Simulation summary

Within rev-vdW-DF2, BaSrTi2O6 in P4/mmm (P = 3 GPa) is found to have a calculated smallest direct gap of 1.867 eV. Experimentally, BaSrTi2O6 (alloy, Pm-3m) has a smallest direct gap of 3.96 eV (film, optical transmittance).

Within PBE+D3(BJ), WMoS2Se2 in P-6m2 (-4.5% biaxial strain in the (0001) plane) is found to have a calculated smallest direct gap of 1.258 eV. Experiment gives WMoS2Se2 (alloy, P63/mmc) an optical gap of 1.74 eV (nanostructure, UV-Vis absorbance).

HfPtS4 in P2/m (at the lattice parameters of HfPtSe4) was studied in vdW-DF-C09, where its calculated smallest direct gap equals 1.016 eV.

ordered CdSe0.4Te0.6 in I-4m2 was studied in PBE0, where its calculated smallest direct gap equals 1.757 eV.

Within RPBE, YPdScO4 in I4mm (remark: doubtful: the gap is so narrow that the bands may be crossed or inverted) is found to have a calculated smallest direct gap of 0.865 eV.

Within GW (G₀W₀@PBE), In2GaP3 in P3m1 is found to have a calculated smallest direct gap of 0.956 eV.

Within GW (G₀W₀@PBE), zinc-blende GaP in F-43m (on the lattice of AlP) is found to have a calculated smallest direct gap of 2.596 eV. Measurements on unstrained GaP (F-43m) find a smallest direct gap of 2.88 eV (0 K, optical absorption).

Within r2SCANh, Ti2Pt2AlP in R3m is found to have a calculated smallest direct gap of 1.419 eV.

CdCl2 in R-3m ((0001) biaxial strain, ε = -0.75%) was studied in LDA (VWN)+SOC, where its calculated smallest direct gap equals 3.362 eV. Experimentally, unstrained CdCl2 (R-3m) has a band gap of 6.4 eV (single crystal, near-normal-incidence reflectance).

HfZrGe2O8 in Pm was studied in SCAN, where its calculated smallest direct gap equals 4.563 eV.

Within GW (G₀W₀@PBE), WMoSe2Te2 in P3m1 (uniaxial [1-100] strain of -0.8%) (remark: doubtful) is found to have a calculated smallest direct gap of 1.651 eV.

Within GW (G₀W₀@PBE), ZrCoBi in F-43m (+1.5% uniaxial strain along [110]) is found to have a calculated smallest direct gap of 1.782 eV.